Calculated properties

formula; symmetry; system; theory; remark; result; measured
intermetallic Ag5NiSn2; #59; +0.8% biaxial strain in the (100) plane; PBEsol; -; atomic volume 17.3 Å³/atom; -
ZnHgSeTe; #3; -1.5% biaxial strain in the (001) plane; MACE-MPA-0 (machine-learned potential); -; atomic volume 26.8 Å³/atom; -
ordered Ga0.2Al0.8P; #44; at 1.5 GPa; PBEsol; -; "unit-cell edge length a 3.845 angstrom; b-axis lattice constant 19.21 angstrom; c-axis length 5.430 angstrom; density 2.752 g/cc; nearest-neighbor distance averaged over all atoms 2.352 angstrom; d_min(Ga–first shell) 2.348 angstrom"; -
sodium iodide; #225; -; TPSS; -; electron effective mass 0.28 m_e; -
iron bismuth phosphide (Fe4BiP); #99; -; SevenNet-0 (machine-learned potential); -; Γ-point frequency of the computational cell's topmost phonon branch 343.0 1/cm; -
lead ruthenium titanium oxide (Pb2RuTiO6); #87; -; PBE; doubtful: it includes the strain energy of another functional's geometry; heat of formation -1.59 eV/atom; -
ZnSn3O4; I4mm; -1% uniaxial strain along [001]; PBE+D3(BJ); -; "unit-cell edge length a 5.445 angstrom; c-axis length 9.121 angstrom; density 5.963 g/cc; nearest-neighbor distance averaged over all atoms 2.102 angstrom; d_min(Zn–first shell) 2.022 angstrom; longest Zn–X distance (X = first-shell neighbor) 2.022 angstrom"; -
cubic La2O3; Ia-3; -; WC; -; calculated band gap 3.42 eV; La2O3 (C-form, Ia-3): optical gap 5.6 eV (film, onset of strong absorption, UV absorption edge)
3R-copper indium oxide; -; -; HSEsol; -; calculated band gap 1.67 eV; -
calcium manganese nickel oxide (Ca2MnNiO6); #123; -; PBEsol; -; atomic volume 10.2 Å³/atom; -
trigonal Te; P3121; +1.5% biaxial strain in the (0001) plane; LDA; -; "strain energy per atom 2.033 meV atom⁻¹; average in-plane stress (σ_xx + σ_yy)/2 (tensile > 0) 0.695 GPa"; -
SmOCl; P4/nmm; +1.6% biaxial strain in the (110) plane, other dimensions held; PBEsol; -; "N(E) within ~0.2 eV of E_F 2.431 states/eV per atom; spin polarization near the Fermi level 100 %; maximum local spin moment 4.983 Bohr magnetons; strain energy per atom 4.851 meV atom⁻¹; average in-plane stress (σ_xx + σ_yy)/2 (tensile > 0) 2.599 GPa"; -
zirconium niobium titanium oxide (ZrNbTi2O8); #21; -; revPBE; -; maximum local spin moment 0.201 Bohr magnetons; -
ordered Sn0.5Si0.5O2; #109; +0.5% uniaxial strain along [001]; MACE-MPA-0 (machine-learned potential); -; atomic volume 10.3 Å³/atom; -
zinc blende cadmium selenide; #216; -; LDA; -; compression modulus 58 GPa; CdSe (wurtzite, P63mc): bulk modulus 53 GPa
ordered Sn0.75Si0.25O2; #65; -; optB86b-vdW; doubtful: it includes the strain energy of another functional's geometry; ΔE relative to the Immm configuration -14.76 meV atom⁻¹; -
Mn2IrCo; C2/m; -; PBEsol; not the ground state; atomic volume 11.3 Å³/atom; -
tin lead germanide (SnPbGe2); #25; -; LDA; -; atomic volume 23.6 Å³/atom; -
Hf3CN2; #71; -; LAK; doubtful: it includes the strain energy of another functional's geometry; heat of formation -1.64 eV/atom; -
wurtzite zinc selenide; -; -; HSE06@PBE; -; calculated minimum vertical band gap 2.421 eV; band gap 2.8 eV (wurtzite, 0 K, direct)
intermetallic RhAl3; #221; +2% uniaxial strain along [111]; rev-vdW-DF2; -; atomic volume 14.6 Å³/atom; -
Mg3NH3; #221; -; GLLB-SC; -; hole conductivity effective mass (directional harmonic mean) 1.272 m_e; -
scandium niobium selenide (ScNbSe6); -; 2D form; PBE; -; calculated band gap 0.00 eV; -
Sr6N2BiSb; #225; -; PET-OMAD-S (machine-learned potential); -; atomic volume 27.3 Å³/atom; -
ordered Zr0.5Ti0.5O2; #65; -; PBEsol; -; calculated minimum vertical band gap 2.252 eV; Zr0.5Ti0.5O2 (alloy, Pbcn): band gap 3.65 eV (diffuse reflectance at room temperature)
AlGaNAs; #26; -; PBEsol; -; N(E) within ~0.2 eV of E_F 0.020 states/eV per atom; -
ordered Ga0.75Al0.25Sb; #25; +0.75% uniaxial strain along [010]; mBJ; -; calculated band gap 0.95 eV; -
intermetallic CdAu3; #221; -; r2SCAN; -; atomic volume 18.1 Å³/atom; CdAu3 (P4/mmm): volume 17.46 Å³/atom (diffraction)
ordered WS1.5Te0.5; #44; +1% uniaxial strain along [100]; B3LYP; -; calculated minimum vertical band gap 1.459 eV; -
intermetallic HgIn; #166; -; PBE; -; "bulk resistivity × MFP, basal plane 10.01 10⁻¹⁶ Ω m²; ρ × λ parallel to the c axis 8.397 10⁻¹⁶ Ω m²"; -
Rb2SBr3I3; R3m; +1.5% shear strain between [0001] and [1-100]; LDA; doubtful; electron effective mass 0.20 m_e; -
intermetallic Eu2NiGa12; #125; -; PBE+U; -; "unit-cell edge length a 6.095 angstrom; c-axis length 15.95 angstrom"; -